Simulation summary

Task: estimate the r2SCAN result for substitutional Nb on the Zr site (8-fold site) in tetragonal ordered Zr0.75Ti0.25O2 [#121] (substitution level 1/12) (remark: doubtful: two programs disagree under PBEsol).
Answer: largest spin moment on one atom 0.768 μB

Task: estimate the r2SCAN result for a neutral Zr-on-Ti antisite (site 1 of 2) in monoclinic ordered Zr0.25Ti0.75Si2 [#8] (24 atoms/cell).
Answer: density of states within about 0.4 eV of the Fermi level 0.243 states/eV per atom

Q: What does PET-OMAD-S (machine-learned potential) give for 2H-gallium(III) arsenide?
A: The formation energy is -0.31 eV per atom.
Measurements on GaAs (F-43m) find a formation enthalpy of -71 kJ/mol (298 K).

Q: What does LDA give for the (110) facet of tetragonal Sc2BC2 [#139] (slab thickness = 9.4 Å) (remark: doubtful: it includes the strain energy of another functional's geometry)?
A: The surface energy is 1.47 J/m².

Q: What does PBEsol give for the (10-10) facet of ε-tantalum mononitride [#189] (slab thickness = 16.5 Å)?
A: The density of states within about 0.2 eV of the Fermi level is 0.250 states/eV per atom.

Task: estimate the HSE06 result for a neutral Ti monovacancy in columbite titania (24 atoms/cell).
Answer: calculated widest gap near the Fermi level 1.311 eV, calculated gap between filled and empty levels 0.863 eV, net spin moment of the cell 4 μB and largest spin moment on one atom 0.739 μB
Experiment gives TiO2 (Pbcn) a band gap of 3.18 eV (powder, nanostructure, valence-loss EELS and UV-VIS diffuse reflectance).

Q: What does PBE give for substitutional Pb on the Sc site in a sheet of ScSbTe3 (substitution level 1/4) (remark: doubtful: it includes the strain energy of another functional's geometry)?
A: The substitution energy is 2.66 eV.

Task: estimate the LDA result for monoclinic CoNiSi2 [#4].
Answer: density of states within about 0.2 eV of the Fermi level 0.401 states/eV per atom

Task: estimate the r2SCAN result for substitutional Zr on the Hf site in orthorhombic HfO2 (hafnium dioxide) [#61] (12.5% Zr doping).
Answer: lattice constant a 5.168 Å, lattice constant b 5.297 Å, lattice constant c 10.15 Å, mean distance from the doped site to its 7 nearest neighbours 2.157 Å and change in volume per atom 0.284 %

Task: estimate the r2SCAN result for the (010) facet of monoclinic ordered Sn0.5Ge0.5Te [#8] (slab thickness = 12.9 Å).
Answer: mean distance to the nearest neighbour 2.827 Å, distance between the film's outermost nuclei 11.01 Å and shortest distance between two atoms 2.731 Å

Task: estimate the SevenNet-l3i5 (machine-learned potential) result for a neutral Ga monovacancy (next to 4 Sb) in monoclinic Ga2Al3AsSb4 [#8] (relative to the pure elements, supercell of 30 atoms).
Answer: formation energy 1.18 eV

Q: What does PBEsol give for rhombohedral Cd2PCl [#160]?
A: The lattice constant a is 4.283 Å and the lattice constant c is 20.58 Å.